Within HSE06, tetragonal Zn3RuFe2 [P4/mmm, no. 123] (remark: doubtful: the cell isn't fully relaxed) is found to have an energy of formation of 0.04 eV per atom. rhombohedral InBi3S6 [R3m, no. 160] was studied in r²SCAN+D4, where its hole mass (harmonic mean over directions) equals 1.007 m_e. trigonal lithium aluminum disulfide [P3m1, no. 156] was studied in AFQMC, where its cohesive energy equals 4.240 eV/atom. Within HSE06, MnCo2Ge [Fm-3m] (+1.6% uniaxial strain along [111], other dimensions held) is found to have a density of states within about 0.2 eV of the Fermi level of 0.522 states/eV per atom, a spin polarisation near the Fermi level of -38.39 %, a largest spin moment on one atom of 3.697 μB, an energy relative to the unstrained cell of 2.005 meV/atom and a uniaxial stress, positive in tension of 2.984 GPa. As measured, unstrained MnCo2Ge (Fm-3m) has an ordered moment of 3.25 μB (for Mn, XMCD).